Formula  Space group  Case  Functional  Remark  Result  expt.
tetragonal NiCdZn2  No. 123  -  PET-OMat-S (machine-learned potential)  -  bulk modulus B_0 79 GPa  -
thortveitite (scandium disilicate)  No. 12  ε_biax = -3% in the (001) plane  DFT (PBEsol)  -  calculated minimum direct band gap 4.586 eV  -
Pt2Se3Te  P-3m1  +1% biaxial strain in the (0001) plane  PBE+D3(BJ)  -  calculated energy gap 0.00 eV  -
cubic Nb2Cd3Sb4  No. 215  -  MACE-MPA-0 (machine-learned potential)  -  longitudinal sound velocity v_l (polycrystalline) 3.549 km/s; transverse elastic wave velocity in the polycrystal 1.592 km/s; θ_D^el 171.9 K  -
orthorhombic Ti2W2C3N  No. 42  -  MACE-MPA-0 (machine-learned potential)  -  average volume per atom 10.3 Å^3/atom  -
trigonal GeSi5C6  No. 157  -  DFT (PBE)  -  lowest q = 0 optical phonon frequency ν_opt (minus sign if imaginary) 222.0 cm-1; ε_∞ (isotropic average) 7.271; orientationally averaged refractive index in the long-wavelength limit 2.696; birefringence (n_e − n_o) 0.064  -
bismuth telluride (Bi2Te3)  -  free-standing 2D crystal  HSE06@PBE  -  calculated energy gap 1.37 eV  -
rhombohedral MgRhAs2  No. 160  -  DFT-LDA  -  calculated energy gap 0.00 eV  -
monoclinic Co2SeO4F2  No. 15  -  r2SCAN meta-GGA  -  net magnetization 0.00 μ_B/atom  -
Ti3VS5Se3  P3m1  -  PBE+D3(BJ)  -  electronic density of states near the Fermi level (within about 0.4 eV) 0.423 states/eV per atom; spin polarisation in the vicinity of the Fermi level -5.10 %; largest local spin magnetic moment μ_spin 0.799 Bohr magnetons  -
cubic distrontium silicide  No. 225  -  r2SCAN+D3(BJ)  -  calculated minimum direct band gap 0.507 eV  -
SiSn  P63/mmc  -  DFT (PBE)  -  average volume per atom 23.5 Å^3/atom  -
Mn2IrPd  C2/m  -  r2SCAN+rVV10  -  electronic density of states near the Fermi level (within about 0.4 eV) 0.657 states/eV per atom; largest local spin magnetic moment μ_spin 3.674 Bohr magnetons  -
InGaN2  P3m1  -  GW (G₀W₀@PBEsol)  -  calculated energy gap 0.74 eV  In0.5Ga0.5N (alloy, wurtzite, P63mc): band gap 1.75 eV (film, 295 K, optical absorption)
Cd2HgBr3I3  I-4m2  at 2 GPa  PW91  doubtful  electronic density of states near the Fermi level (within about 0.2 eV) 0.035 states/eV per atom  -
rhombohedral BaHgF4  No. 166  -  DFT (PBEsol)  without LO-TO splitting  highest Γ-point phonon frequency 321 cm-1  -
K4Cl3Br  Pmmm  -  DFT (PBE)  -  average volume per atom 29.6 Å^3/atom  -
tetragonal Zr2SnTiO8  No. 121  -  DFT (PBE)  doubtful: the cell is unstable against strain in DFT  elastic stiffness c11 365.1 GPa; elastic stiffness c12 137.5 GPa; elastic stiffness c13 90.57 GPa; elastic stiffness c33 213.2 GPa; elastic stiffness c44 10.75 GPa  -
tetragonal NbBi  No. 109  ε_biax = -1.6% in the (001) plane  PET-MAD-S 1.6 (machine-learned potential)  -  average volume per atom 22.7 Å^3/atom  -
trigonal EuSiCO  No. 156  -  DFT-LDA  -  electronic density of states near the Fermi level (within about 0.2 eV) 0.933 states/eV per atom; mean Fermi velocity ⟨v_F⟩ 1.566 10⁵ m/s; spin polarisation in the vicinity of the Fermi level 66.73 %; largest local spin magnetic moment μ_spin 6.170 Bohr magnetons  -
marcasite-type iron diselenide  -  +2.4% strain along [010], no Poisson relaxation  DFT (PBEsol)  doubtful  E_strain 8.694 meV per atom; tension-positive uniaxial stress 7.225 GPa  -
Au3Cu3Sn5Bi  P3m1  +2.4% biaxial strain in the (0001) plane  r2SCAN meta-GGA  -  average volume per atom 22.0 Å^3/atom  -
monoclinic BaSeS  No. 9  -  DFT (PBE)  -  calculated energy gap 0.99 eV  -
cubic Mo2Ru  No. 225  using the Mo2Co cell parameters  DFT (PBE)  -  electronic density of states near the Fermi level (within about 0.2 eV) 0.976 states/eV per atom; mean Fermi velocity ⟨v_F⟩ 4.909 10⁵ m/s  -
Ti3MoSi4  Pm  -  PET-MAD-S 1.6 (machine-learned potential)  -  enthalpy of formation -0.68 eV per atom  -
tetragonal lutetium niobate (LuNbO4)  No. 115  -  HSE06@PBE  -  calculated energy gap 3.94 eV  -
orthorhombic VRe3  No. 65  -  SCAN  -  calculated energy gap 0.00 eV  VRe3 (phase not stated): band gap 0 eV (a metal, no gap)
VGeSi  Fdd2  on the lattice of MoGeSi  r2SCAN meta-GGA  -  electronic density of states near the Fermi level (within about 0.2 eV) 0.543 states/eV per atom  -
orthorhombic Hf2ZrSiO8  No. 25  using the Hf2ZrTiO8 cell parameters  DFT-LDA  -  average nearest-neighbour interatomic distance 1.991 Å; Si-site bond length averaged over the 4 nearest neighbours 1.930 Å  -
trigonal PbSi3C3Sn  No. 156  ε_biax = -1.6% in the (0001) plane  optB88-vdW  doubtful: the k-mesh, or the interpolation on it, may be too coarse  electronic density of states near the Fermi level (within about 0.2 eV) 0.187 states/eV per atom  -
MoW3S8  R3m  -2.25% biaxial strain in the (0001) plane  HSE06 hybrid DFT  -  calculated energy gap 1.53 eV  Mo0.25W0.75S2 (R3m): band gap 2.27 eV (nanostructure, 1 layer, 295 K, scanning tunnelling spectroscopy)
hexagonal Ga3PAs2  No. 186  ε_biax = +0.8% in the (10-10) plane  GFN1-xTB (tight binding)  -  E_strain 1.127 meV per atom; average in-plane stress (σ_xx + σ_yy)/2 (tensile > 0) 0.959 GPa  -